Crystal  Symmetry  Method  Result  measured
Co1 Mn1 Ni2  P4/mmm, No. 123  r2SCAN  maximum on-site magnetic moment 3.54 μB; μ_0M_s 1.76 T; modulus of the electron spin polarization P(EF) 39 %; ferromagnetic stabilization energy relative to the lowest competing magnetic order 90 meV per magnetic atom  -
Cu1 Fe1 O2  Pna2₁, No. 33  r²SCAN+U  maximum on-site magnetic moment 3.66 μB; μ_0M_s 0.00 T; ferromagnetic stabilization energy relative to the lowest competing magnetic order -189 meV per magnetic atom  Cu1 Fe1 O2 (delafosite, R-3m): ordered moment = 4.4 μB (for Fe); Cu1 Fe1 O2 (delafossite, rhombohedral, R-3m): saturation moment per atom = 1.25 μB (powder, in a saturating field, 8 K, pulsed-field magnetization)
N3 V4 Zn1  P6̄m2, No. 187  r2SCAN  maximum on-site magnetic moment 0.55 μB; μ_0M_s 0.00 T; modulus of the electron spin polarization P(EF) 0.00 %; ferromagnetic stabilization energy relative to the lowest competing magnetic order -13 meV per magnetic atom  -
Cu1 O1  C2/c, No. 15  r²SCAN+U  maximum on-site magnetic moment 0.64 μB; μ_0M_s 0.00 T; ferromagnetic stabilization energy relative to the lowest competing magnetic order -63 meV per magnetic atom  Cu1 O1 (monoclinic, C2/c): ordered moment = 0.6 μB (for Cu)